PBE gives a neutral Al vacancy in LaYAl₂O₆ (R32, No. 155) (supercell of 40 atoms) a computed widest gap near the Fermi level of 4.577 eV and a computed gap between filled and empty levels of 0.074 eV. LDA+U predicts that the (100) face of CuV₂O₆ (copper metavanadate) (P1̄, No. 2) (13.8 Å thick film) (remark: doubtful: it includes the strain energy of another functional's geometry) has a surface energy of 0.77 J/m2. r2SCAN predicts that a substitutional Al impurity at the Pt site (next to 6 Se) in PtSSe (P3m1, No. 156) (substitution level 1/8) (remark: doubtful) has a net spin moment of the cell of 0.001 μB and a largest spin moment on one atom of 0.000 μB. PBE predicts that a substitutional W impurity at the Re site in cubic rhenium trioxide (substitution level 1/8) (remark: doubtful) has a substitution energy of -2.41 eV. PBEsol gives the (101̄0) wurtzite aluminum nitride surface (P6₃mc, No. 186) (10.8 Å thick film) an ionization energy of 5.71 eV. Experiment gives AlN (P63mc) an ionisation energy of 9.5 eV (air-exposed epitaxial film, unchanged after sputter and anneal, synchrotron ARUPS). r²SCAN+D3(BJ)-ATM gives the (100) ordered Ge₀.₅Si₀.₅O₂ surface (Cmmm, No. 65) (12.3 Å thick film) a surface energy of 1.51 J/m2. LDA predicts that L12 FeCu₃ (remark: not the ground state) has a formation energy of 0.25 eV/atom. PBEsol predicts that the (001) fcc iridium surface (13.4 Å thick film) has a work function of 5.67 eV. Experiment gives it a work function of 5.67 eV (fcc, single crystal, (001) face). mBJ gives SnSi₁₁ (C2, No. 5) (remark: doubtful) a mean electron effective mass of 0.29 m_e. HSE06@PBE gives the (112̄0) face of Al₂O₃ (alumina) (R3m, No. 160) (9.1 Å thick film) an ionization energy of 7.99 eV. PBEsol predicts that the (001) Ti₃Nb₂N₅ surface (Immm, No. 71) (22.8 Å thick film) has a work function of 3.55 eV. PBEsol predicts that a neutral In vacancy in AlInO₃ (R3c, No. 161) (40-atom cell, μi = μi(pure element)) has a formation energy of 8.19 eV. r²SCAN+rVV10 gives ordered Cd₀.₂₅Mg₀.₇₅S₀.₇₅Se₀.₂₅ (R3m, No. 160) a mean electron effective mass of 0.24 m_e. PBE gives the (11-20) surface of Si3C2Sn (P3m1) (5.3 Å film) a density of states within about 0.2 eV of the Fermi level of 0.402 states/eV per atom. PBE gives the (100) surface of gamma''-Ni3Nb (I4/mmm) (7.3 Å film) a mean distance to the nearest neighbour of 2.502 Å, a distance between the film's outermost nuclei of 5.448 Å and a shortest distance between two atoms of 2.482 Å. PBE+D3(BJ) predicts that a two-dimensional crystal of Si₃AsP₂ (remark: doubtful: it includes the strain energy of another functional's geometry) has an energy of mixing from SiP and SiAs as such sheets of 5.212 meV/atom. HSE06+D3(BJ) predicts that the (112̄0) face of MgGeN₂ (magnesium germanium nitride) (P3m1, No. 156) (9.6 Å thick film) has a computed smallest direct gap of 1.973 eV. As measured, MgGeN2 (Pna21) has a band gap of 4.28 eV (film, optical transmittance). MACE-MPA-0 (machine-learned potential) predicts that AuCdSn₈ (C222, No. 21) has a volume of 27.1 Å³/atom. HSE06@PBE predicts that the (112̄0) face of ZnSiN₂ (zinc silicon nitride) (P3m1, No. 156) (9.1 Å thick film) has an ionization energy of 6.15 eV. PBEsol gives YSc₃In₄Al₄N₁₂ (P3m1, No. 156) a bulk modulus of 206 GPa. LDA predicts that the (11-20) surface of CdGeO3 (R-3c) (7.9 Å film) has a surface energy of 1.10 J/m2. SevenNet-0 (machine-learned potential) gives a neutral Zr interstitial in ZrAs (Fm-3m) (32-atom cell, Zr-rich) a formation energy of 3.81 eV. PBE predicts that the (112̄0) RuNiGe₄ surface (R3̄m, No. 166) (4.1 Å thick film) has a work function of 4.29 eV. PBEsol predicts that a neutral Ge-on-Si antisite (site 2 of 9) in ordered Ge₀.₁Si₀.₉ (Cm, No. 8) (supercell of 30 atoms) (remark: doubtful: the k-points may have missed a band edge, or a crossing of bands) has a computed widest gap near the Fermi level of 0.568 eV and a computed gap between filled and empty levels of 0.568 eV.